DFT results

compound	symmetry	experimental value	method	calculated energy band gap [eV]
hexagonal calcium copper phosphide (CaCuP)	P6$_{3}$/mmc	CaCuP (hexagonal, planar Cu-P sheets, P63/mmc): optical gap 2.5 eV (film, optical transmission and reflection)	HSE06	0.00
cubic actinium cadmium telluride (Ac$_{2}$CdTe$_{4}$)	Fd$\bar{3}$m	-	HSE06	0.83
monoclinic vanadium fluoride (V$_{3}$F$_{7}$)	C2/c	-	r2SCAN+rVV10	0.17
orthorhombic barium indium telluride (BaIn$_{2}$Te$_{4}$)	Cccm	-	HSEsol	1.66
La2PtH4O2	Fmmm	-	HSE06	2.51
orthorhombic MoO(OH)	Pmn2$_{1}$	-	HSE06	2.32
Tl2Sr2CoO7	P-421m	-	r2SCAN	1.32
rhombohedral K$_{2}$Ti(BO$_{3}$)$_{2}$	R$\bar{3}$m	-	r2SCAN	2.32
triclinic Ge$_{2}$H$_{7}$Cl$_{3}$	P1	-	HSE06	6.34
Ba4FeO5	Cmcm	-	r2SCAN+U	1.41
triclinic Cs$_{5}$ScO$_{2}$I$_{4}$	P$\bar{1}$	-	r2SCAN	2.32
cubic perovskite BaGeO$_{3}$	-	-	HSE06	0.88
rhombohedral actinium nickel titanium oxide (Ac$_{2}$NiTiO$_{6}$)	R$\bar{3}$	-	r2SCAN	2.89
monoclinic barium palladium sulfide (BaPd$_{2}$S$_{4}$)	P2$_{1}$/m	-	HSE06	1.76
SrAlSbTe4	P21	-	r2SCAN	1.33
orthorhombic Rb$_{5}$SbO$_{4}$F$_{2}$	Amm2	-	r2SCAN+rVV10	3.51
rhombohedral sodium lithium aluminum fluoride (NaLi$_{2}$AlF$_{6}$)	R3	-	DD-r2SCANH	14.51
cubic cesium potassium rhodium fluoride (CsK$_{2}$RhF$_{6}$)	F$\bar{4}$3m	-	HSE06	4.69
tetragonal MgSO$_{4}$	I$\bar{4}$	-	HSE06	7.48
hexagonal Ni-In compound Ni$_{3}$In$_{2}$	P6$_{3}$/mmc	-	BEEF-vdW	0.00
Ba2SrAg3Sb3	P6322	-	r2SCAN+rVV10	0.26
RaSrLuTaO6	I-4	-	r2SCAN	4.18
orthorhombic Mo-Ni-Cu compound Mo$_{3}$Ni$_{6}$Cu	Pmmm	-	PBE	0.00
trigonal barium cadmium niobium oxide (Ba$_{3}$CdNb$_{2}$O$_{9}$)	P$\bar{3}$m1	-	DD-r2SCANH with spin-orbit coupling	5.25